DFT results

Compound; Symmetry; Case; Functional; Remark; Result; measured
PdAl; Pnma; -; SevenNet-l3i5 (machine-learned potential); -; volume per atom 14.6 Å^3/atom; -
δ-GaSe; P63mc; under biaxial strain of -2.4% in the (0001) plane; r2SCAN+D3(BJ)-ATM; -; volume per atom 23.9 Å^3/atom; unstrained GaSe (P63mc): volume = 24.41 Å³/atom (diffraction)
CsKHfF6; P3m1; under biaxial strain of +1.2% in the (0001) plane; GGA-PBEsol; -; "unit-cell edge length a 6.241 angstrom; c lattice constant 4.802 angstrom; crystallographic density Dx 4.762 g/cm³; average distance from each atom to its closest neighbor 2.194 angstrom; distance from cesium to the closest atom in its first coordination shell 3.017 angstrom; maximum first-shell bond length around cesium 3.164 angstrom"; -
InAl3N3As; P3m1; -; GGA-PBE; doubtful: the k-mesh, or the interpolation on it, may be too coarse; electronic DOS in a window of about ±0.2 eV centered on the Fermi energy 0.134 states/eV per atom; -
Na2Zn3GeAs4; C222; -; GGA-PBE; doubtful; electronic DOS in a window of about ±0.2 eV centered on the Fermi energy 0.138 states/eV per atom; -
CdGa2S4; Fd-3m; -2.4% uniaxial strain along [001]; MACE-MPA-0+D3(BJ) (machine-learned potential); -; "elastic strain energy 1.216 meV per atom; uniaxial stress σ (positive in tension) -0.831 GPa"; -
Au3TaS2Te2; Cmm2; -; MACE-MPA-0 (machine-learned potential); without LO-TO splitting; highest optical phonon frequency at Γ 325 cm⁻¹; -
MoS2; -; two-dimensional structure, biaxial in-plane strain ε = +1.2%; LDA; without LO-TO splitting; highest optical phonon frequency at Γ 473 cm⁻¹; -
Er3CrRh2; Fd-3m; -; GGA-PBE; -; volume per atom 20.5 Å^3/atom; -
Pb3Hf2SnO9; P4/mmm; at p = 3 GPa; r²SCAN; -; volume per atom 13.6 Å^3/atom; -
Nb4AsP3; Pmm2; under biaxial strain of -1% in the (001) plane; LDA; -; electronic DOS in a window of about ±0.2 eV centered on the Fermi energy 0.170 states/eV per atom; -
t-LaNbO4; -; under biaxial strain of +0.75% in the (001) plane; GGA-PBE; -; strain along the (001) plane normal -0.663 %; -